Mg5YLa2 in I4/mmm, No. 139 was studied in r²SCAN, where its G equals 18.1 GPa, its Young's modulus equals 46.7 GPa, its negative ratio of transverse to axial strain equals 0.29, its D_calc equals 3.62 g/cm^3, its modulus of hydrostatic compression equals 36.3 GPa and its Ranganathan–Ostoja-Starzewski anisotropy index equals 4.3. Within r²SCAN, Al2Nd4O9 in P2_1/c, No. 14 is found to have a G of 62.0 GPa, a Young's modulus of 160 GPa, a negative ratio of transverse to axial strain of 0.29, a D_calc of 5.68 g/cm^3, a modulus of hydrostatic compression of 128 GPa and a Ranganathan–Ostoja-Starzewski anisotropy index of 0.07. Within r²SCAN, Rh2AuGa2 in P4/mbm is found to have a G of 47.1 GPa, a Young's modulus of 130 GPa, a negative ratio of transverse to axial strain of 0.38, a D_calc of 12.2 g/cm^3, a modulus of hydrostatic compression of 182 GPa and a Ranganathan–Ostoja-Starzewski anisotropy index of 0.84. B2 RhLu was studied in r²SCAN, where its G equals 56.0 GPa, its Young's modulus equals 148 GPa, its negative ratio of transverse to axial strain equals 0.32, its D_calc equals 12.5 g/cm^3, its modulus of hydrostatic compression equals 135 GPa and its Ranganathan–Ostoja-Starzewski anisotropy index equals 0.02. Within r²SCAN+U, V2Ni3O8 in Cmce, No. 64 is found to have a G of 70.7 GPa, a Young's modulus of 182 GPa, a negative ratio of transverse to axial strain of 0.29, a D_calc of 4.85 g/cm^3, a modulus of hydrostatic compression of 142 GPa and a Ranganathan–Ostoja-Starzewski anisotropy index of 0.02. As measured, it has a density of 4.86 g/cm³ (powder, X-ray density, X-ray and neutron diffraction) and a bulk modulus of 139 GPa (orthorhombic kagome staircase, 300 K, high-pressure synchrotron powder XRD). Within r²SCAN, CuBi3SrS6 in Pmc2_1, No. 26 is found to have a G of 21.9 GPa, a Young's modulus of 55.8 GPa, a negative ratio of transverse to axial strain of 0.27, a D_calc of 6.11 g/cm^3, a modulus of hydrostatic compression of 39.0 GPa and a Ranganathan–Ostoja-Starzewski anisotropy index of 0.70. Within r²SCAN+rVV10, YIn2GaS6 in C2/c is found to have a G of 17.4 GPa, a Young's modulus of 45.5 GPa, a negative ratio of transverse to axial strain of 0.31, a D_calc of 3.96 g/cm^3, a modulus of hydrostatic compression of 40.0 GPa and a Ranganathan–Ostoja-Starzewski anisotropy index of 0.42. Ga2Sc6O in Fm-3m, No. 225 was studied in r²SCAN, where its G equals 43.1 GPa, its Young's modulus equals 111 GPa, its negative ratio of transverse to axial strain equals 0.29, its D_calc equals 4.21 g/cm^3, its modulus of hydrostatic compression equals 86.3 GPa and its Ranganathan–Ostoja-Starzewski anisotropy index equals 0.59.